RPBE run on MgMnF4 in Cmmm, +1% uniaxial strain along [010] finished: largest spin moment on one atom = 4.673 μB, energy relative to the unstrained cell = 0.596 meV/atom, uniaxial stress, positive in tension = 1.496 GPa
LDA run on LiMoP2O8 in P21/c, -3% uniaxial strain along [100] finished: largest spin moment on one atom = 0.768 μB
HSE03 run on Hf4Cr3N7 in C2/m finished: largest spin moment on one atom = 3.284 μB
r²SCAN run on CsK2CrF6 in Fm-3m finished: largest spin moment on one atom = 2.870 μB
revPBE run on VSnO4 in Pnc2 finished: largest spin moment on one atom = 0.992 μB
r²SCAN run on scheelite-type potassium tetraoxoruthenate(VII) finished: largest spin moment on one atom = 0.540 μB; vs experiment: ordered moment = 0.57 μB (for Ru, estimated from a single weak magnetic reflection, at 3.5 K, by neutron diffraction, on a powder)
PBEsol run on MnBiSbTe4, nanosheet finished: largest spin moment on one atom = 4.022 μB
PBE run on Nb5Cr4Ni4Ge in I4/mcm finished: largest spin moment on one atom = 0.000 μB
r²SCAN run on NaFeSnO4 in Pmc21 finished: largest spin moment on one atom = 4.150 μB
r²SCAN run on Rb3Cr5O9 in P31m finished: largest spin moment on one atom = 3.070 μB
PBEsol+U run on KCoO2 in I-4 finished: largest spin moment on one atom = 2.800 μB
HSE06 run on cubic perovskite strontium ferrate(IV) in Pm-3m, spins ferromagnetic finished: largest spin moment on one atom = 3.691 μB; vs experiment: SrFeO3 (cubic perovskite, Pm-3m): ordered moment = 2.7 μB (for Fe, spiral order, near-stoichiometric oxygen)
PBE run on TaNi4As2 in P42/mnm finished: largest spin moment on one atom = 0.000 μB
r²SCAN run on Cu2NiMn3O8 in R-3m finished: largest spin moment on one atom = 3.280 μB
PBEsol run on NiAs-type manganese monoselenide in P63/mmc, -2% biaxial strain in the (0001) plane finished: largest spin moment on one atom = 3.705 μB, energy relative to the unstrained cell = 4.552 meV/atom, mean in-plane stress, positive in tension = -2.091 GPa
r²SCAN run on NiClBr, nanosheet finished: largest spin moment on one atom = 1.556 μB